Computed values

## tetragonal barium peroxide, -0.75% uniaxial deformation along [110]
CHGNet 0.3.0 (machine-learned potential) results
volume per atom: 17 A^3/atom
measured: unstrained BaO2 (I4/mmm): volume = 16.52 Å³/atom (diffraction)

## CuRu4Nb3 (I4/mmm)
MACE-MPA-0 (machine-learned potential) results
ΔE_f: -0.2 eV atom⁻¹

## Hf3ZrCN3 (Pm-3m), +1.6% biaxial strain in the (110) plane
PET-OMat-S (machine-learned potential) results
elastic strain energy: 9.055 meV atom⁻¹
mean biaxial stress (tension positive): 7.388 GPa

## 1T-tantalum disulfide, -1.2% (0001) biaxial strain
r²SCAN+D3(BJ) results
calculated E_gap: 0.0 eV

## ZnBa2Ge (Amm2)
GGA-PBEsol results
Hill-averaged shear modulus G_H: 12.50 GPa
modulus of elasticity (Hill average): 32.17 GPa
polycrystalline Poisson's ratio ν (Hill average): 0.287
longitudinal sound speed in the polycrystalline material: 2.814 km s⁻¹
isotropic aggregate V_S: 1.538 km s⁻¹
Debye temperature from elastic constants: 160.1 K

## HgCu2Br2ClI (P1)
r²SCAN results
hole effective mass m_h* harmonically averaged over directions: 0.988 m₀
maximum zone-centre vibrational frequency of the computational cell: 237.8 cm-1
excess enthalpy over a mechanical mixture of P1 Cu2HgBr3I and P1 Cu2HgCl3I: -0.581 meV atom⁻¹

## IrLiRb2F6 (Fm-3m)
r²SCAN results
cell length a: 8.238 Å
mass density: 5.751 g/cm3
mean nearest-neighbor separation: 2.215 Å

## ZrGeO4 (I41/a), +4.5% biaxial strain in the (001) plane
CHGNet 0.3.0 (machine-learned potential) results
elastic strain energy: 44.95 meV atom⁻¹
mean biaxial stress (tension positive): 13.63 GPa

## Sc2HfP2 (Immm)
MACE-MPA-0 (machine-learned potential) results
lowest zone-centre optic mode frequency (negative when imaginary): 48.17 cm-1

## CdBaOSe (P6_3mc)
r²SCAN+rVV10 results
volume per atom: 25 A^3/atom

## Ti4Cd3Hg (I4/mmm)
GGA-PBEsol results
volume per atom: 18 A^3/atom

## WC-type tantalum nitride, +1.5% (10-10) biaxial strain
r²SCAN results
volume per atom: 11 A^3/atom
measured: unstrained TaN (P-6m2): volume = 10.78 Å³/atom (diffraction)

## Ga5B2As4Sb3 (R3m)
SevenNet-l3i5 (machine-learned potential) results
volume per atom: 23 A^3/atom

## VSi (P2_13)
PET-OMAD-S (machine-learned potential) results
volume per atom: 13 A^3/atom

## palladium diphosphide (C2/c), -0.8% uniaxial deformation along [001]
GGA-PBEsol results
elastic strain energy: 1.002 meV atom⁻¹
stress along the uniaxial loading direction (positive for tension): -2.422 GPa

## Sr2SBr2 (R-3m)
r²SCAN+D3(BJ) results
hole effective mass m_h* harmonically averaged over directions: 0.999 m₀

## Hg2ZnAu6Pt3 (Cmm2), +1% (100) biaxial strain
GGA-PBEsol results
electronic DOS in a window of about ±0.4 eV centered on the Fermi energy: 0.324 states/eV per atom
elastic strain energy: 1.162 meV atom⁻¹
mean biaxial stress (tension positive): 1.054 GPa

## Ba4Po3S (Pm-3m)
PET-MAD-S 1.6 (machine-learned potential) results
ΔE_f: -2.0 eV atom⁻¹

## delta′-dititanium nitride, -2% (100) biaxial strain
SOGGA11 results
volume per atom: 13 A^3/atom
measured: unstrained Ti2N (I41/amd): volume = 12.58 Å³/atom (diffraction)

## BeCaBaSb2 (Cmc2_1)
r²SCAN results
hole effective mass m_h* harmonically averaged over directions: 0.313 m₀

## Sr2SeF2 (I4/mmm)
r²SCAN results
remark: doubtful: two programs disagree under PBEsol
ΔE_f: -3.5 eV atom⁻¹

## PdRuSc2 (P4/mmm)
PET-OMat-S (machine-learned potential) results
lowest zone-centre optic mode frequency (negative when imaginary): 119.7 cm-1

## InZr2S (R3m)
r²SCAN results
resistivity ρ at 300 K: 48 μΩ·cm

## TaZr3CN3 (Pmm2)
HSE03 results
volume per atom: 12 A^3/atom

## CsCN (Pmmn)
LDA results
hole effective mass m_h* harmonically averaged over directions: 1.713 m₀

## SnMg6O8 (Fm-3m)
r²SCAN+rVV10 results
effective mass of electrons: 0.36 m₀

## Ga4InMgS8 (F-43m), -1% uniaxial deformation along [111]
CHGNet 0.3.0 (machine-learned potential) results
lowest zone-centre optic mode frequency (negative when imaginary): -29.30 cm-1

## Ga5PAs4 (I-4m2), +1.6% biaxial strain in the (001) plane
PET-MAD-S 1.6 (machine-learned potential) results
lowest zone-centre optic mode frequency (negative when imaginary): 63.38 cm-1

## BaMg2Bi2O8 (R-3)
HSE results
calculated E_gap: 2.4 eV

## ZrKRbF6 (P312)
PBE0+SOC results
calculated smallest valence-to-conduction band gap at the same k-point: 9.805 eV

## IrTi2 (I4/mmm)
MACE-MPA-0 (machine-learned potential) results
ΔE_f: -0.7 eV atom⁻¹

## ZrAuCu4 (F-43m)
GGA-PBEsol results
volume per atom: 14 A^3/atom